With r2SCAN+rVV10, we obtain for LiDyTe2 in R-3m a formation energy of -1.5 eV atom⁻¹.
With PBE0, we obtain for monoclinic Y₅AlSi₆O₂₁ in C2, No. 5 a low-frequency dielectric constant of 9.
Calculations on rhombohedral LuSe in R3m, No. 160 with r²SCAN yield a ρ of 9.37 g cm⁻³, an energy relative to the most stable decomposition products of 25 meV atom⁻¹, a cohesive energy Ec of 5.20 eV atom⁻¹ and a Fermi-level density of states of 0.22 per eV per atom.
With r2SCAN+U, we obtain for Mn7SbO8(AsO4) in Imma a formation energy of -1.9 eV atom⁻¹.
Calculations on Ca4As2Se in I-42d with r²SCAN yield a mean atomic volume of 25 Å3/atom.
With r²SCAN, we obtain for the monoclinic Li₆Rh₄Pt₈Ge₃Si₃(100) surface in C2/m, No. 12 (remark: on (100), nearest to Pt) an Ea(CO₂(g) dissociative adsorption, r2SCAN) of 0.16 eV.
Calculations on the (001) surface plane of triclinic Sr₃Ru₅O₁₅(O₂) in P-1, No. 2 with r²SCAN yield a surface energy of 0.3 J/m^2.
Calculations on cubic Cu₃NbO₆ in Ia-3, No. 206 with r²SCAN yield a G-modulus of 68 GPa and a Young's modulus of elasticity of 182 GPa.
Calculations on the monoclinic HgV₂O₆(201) surface in C2/m, No. 12 (on: cation) with r2SCAN+U yield a cation-site H₂O adsorption energy of -0.43 eV, a cation-site NH₃ adsorption energy of -0.73 eV and an adsorption energy difference (H₂O minus NH₃) at a metal or metalloid cation site of 0.29 eV.
With r²SCAN, we obtain for the hexagonal Tl₂MgRh₃O₈(0001) surface in P6₃/mmc, No. 194 a surface energy of 0.2 J/m^2.
With QSGW with the vertex, we obtain for monoclinic Cs₂SnTeSe₂ in C2/m, No. 12 a quasiparticle band gap from QSGW including vertex corrections of 3.18 eV and a vertex-corrected QSGW direct band gap of 3.38 eV.
Calculations on the monoclinic Ca₄V₂O₉(001) surface in P2₁/m, No. 11 with r2SCAN+U yield a VBM depth below vacuum of 5.1 eV.
With r²SCAN, we obtain for the cubic NbNi₆Ga(111) surface in Pm-3m, No. 221 (spin-paired calculation) a surface energy of 2.2 J/m^2.
With r2SCAN+rVV10, we obtain for orthorhombic BiS₂ in Cmc2₁, No. 36 a mean atomic volume of 24 Å3/atom.
With HSE06, we obtain for tetragonal MgCdSi₂P₄ in I-4, No. 82 a theoretical direct band gap of 2.11 eV and a theoretical Eg^SOC of 2.10 eV.
With r²SCAN, we obtain for Pd9Zn9Si2 in P21/c a mean atomic volume of 15 Å3/atom.
With r²SCAN, we obtain for orthorhombic V₃CS in Cmcm, No. 63 a ρ of 5.82 g cm⁻³, an energy relative to the most stable decomposition products of 175 meV atom⁻¹, a cohesive energy Ec of 5.59 eV atom⁻¹ and a Fermi-level density of states of 0.80 per eV per atom.
Calculations on tetragonal MgPH in P4/nmm, No. 129 with r²SCAN yield a ρ of 1.66 g cm⁻³, an energy relative to the most stable decomposition products of 84 meV atom⁻¹ and a cohesive energy Ec of 2.88 eV atom⁻¹.
With G0W0@r2SCAN, we obtain for hexagonal Rb₃Nd₃SeS₅ in P6₃, No. 173 (start: r²SCAN) (remark: 4f levels left out) a smallest direct quasiparticle gap from G0W0 on top of r2SCAN of 4.34 eV and an Eg,dir − Eg (G0W0 on r2SCAN) of 0.32 eV.
Calculations on the (010) surface of PbGd2ZrO7 in Imma with r²SCAN yield a VBM depth below vacuum of 5.6 eV.
Calculations on the (10-14) surface of TbTaC2 in R-3m (slab: large) with r²SCAN yield an adsorption energy of NH₃ calculated with the r²SCAN functional of -0.78 eV.
With r²SCAN, we obtain for triclinic GdGa₁₈B₅N₂₄ in P1, No. 1 a mean atomic volume of 11 Å3/atom.
With r²SCAN, we obtain for trigonal Au₄Ga₃Sn₃ in P3m1, No. 156 a formation energy of -0.2 eV atom⁻¹.
With r2SCAN+rVV10, we obtain for cubic Ti₆PdZn in F4₁32, No. 210 a theoretical band-gap energy of 0.0 eV.
With r²SCAN, we obtain for orthorhombic AgNiO₂ in Pnma, No. 62 a ρ of 6.95 g cm⁻³, an energy relative to the most stable decomposition products of 93 meV atom⁻¹ and a cohesive energy Ec of 4.01 eV atom⁻¹.
Calculations on rhombohedral SmZnAsO in R-3m, No. 166 with HSE06 yield a ρ of 6.96 g cm⁻³ and an energy relative to the most stable decomposition products of 11 meV atom⁻¹.
With r²SCAN, we obtain for Li23Zr12N23 in R3 a G-modulus of 110 GPa and a Young's modulus of elasticity of 259 GPa.
With r²SCAN, we obtain for monoclinic NbAsO₄ in P2₁/c, No. 14 a surface energy weighted by Wulff facet area fractions of 0.28 J/m^2, a Wulff area fraction of the main facet family of 62 %, a flatness of the Wulff polyhedron of 3.03, an elongation of the Wulff shape of 1.17, a degree of sphericity of the equilibrium crystal habit of 0.69 and an energy of formation for a particle 5 nanometres in size of -2.141 eV atom⁻¹.
With r²SCAN, we obtain for Ca3Sc2Si3O12 in Ia-3d a mean atomic volume of 11 Å3/atom. In experiments on it, the volume is 11.40 Å³/atom (diffraction).
With r²SCAN, we obtain for NiAs-type NiBi in P6₃/mmc, No. 194 a formation energy of 0.0 eV atom⁻¹. In experiments on it, the formation enthalpy is -1.85 kcal/mol (298 K).
With r²SCAN, we obtain for SiTe in R3m a net magnetization of 0.0 Bohr magnetons per atom.
Calculations on Al5Zr16N12 in Pmma with r²SCAN yield a mean atomic volume of 14 Å3/atom.